First-principles data

Q: What does DFT (PBEsol) give for Mn2SbAs [P-6m2] (remark: doubtful: it includes the strain energy of another functional's geometry)?
A: The energy of mixing from MnSb and MnAs in the P63/mmc structure is 34.12 meV/atom.

Task: estimate the DFT (PBE) result for GaSb [I4̄m2, tetragonal].
Answer: lattice constant a 5.547 Å and lattice constant c 3.138 Å

Q: What does PET-OMAD-S (machine-learned potential) give for Bi(Ta) in WTaS₂Se₂ [P6̄m2, hexagonal] (1 of 4 replaced) (remark: doubtful: it includes the strain energy of another functional's geometry)?
A: The substitution energy is 4.41 eV.

Task: estimate the PBE+D3(BJ) result for the (110) surface of zinc-blende HgSe [F4̄3m, cubic] (6.6 Å thin film) (remark: doubtful: it includes the strain energy of another functional's geometry).
Answer: surface energy 0.38 J/m²

Q: What does DFT (PBEsol) give for S(N) in LiH₂N [C2, monoclinic] (1 of 8 replaced)?
A: The lattice constant a is 6.997 Å, the lattice constant b is 10.41 Å, the lattice constant c is 5.050 Å, the mean distance from the doped site to its 2 nearest neighbours is 1.712 Å and the change in volume per atom is 7.985 %.

Task: estimate the PBE+D3(BJ) result for wurtzite CdO [P6₃mc, hexagonal] (remark: doubtful: it includes the strain energy of another functional's geometry).
Answer: formation energy -1.04 eV per atom
Experimentally, CdO (monteponite, Fm-3m) has a formation enthalpy of -61.7 kcal/mol (298 K).

Task: estimate the WC result for the (110) surface of NbNiSi [F-43m] (10.0 Å film) (remark: doubtful: it includes the strain energy of another functional's geometry).
Answer: surface energy 2.13 J/m²

Task: estimate the r²SCAN+D3(BJ) result for As(S) (next to 2 Sn and 1 Ta) in SnTaS₂Se₂ [Pm, monoclinic] (1 of 8 replaced).
Answer: density of states within about 0.4 eV of the Fermi level 0.265 states/eV per atom

Q: What does DFT (r2SCAN) give for the (100) surface of Zn₄MgO₅ [C2/m, monoclinic] (8.7 Å thin film)?
A: The surface energy is 2.25 J/m².

Q: What does DFT (PBE) give for Ga4ScAlAs6 [Cm]?
A: The density is 4.495 g/cm³, the mean distance to the nearest neighbour is 2.498 Å, the lattice constant a is 15.25 Å, the lattice constant b is 4.090 Å, the lattice constant c is 9.841 Å and the β of the conventional cell is 105.6 °.

Q: What does PBE+D3(BJ) give for BiSbSe₂Te [R3m, rhombohedral]?
A: The lattice constant a is 4.171 Å and the lattice constant c is 28.75 Å.
Measurements on it find a = 4.16, c = 29.41 Å (powder XRD of crushed crystals).

Q: What does DFT (LDA) give for Cd₃ZnO₄ [P4̄3m, cubic] (remark: doubtful: it includes the strain energy of another functional's geometry)?
A: The energy of mixing from CdO and ZnO in the F-43m structure is 11.20 meV/atom.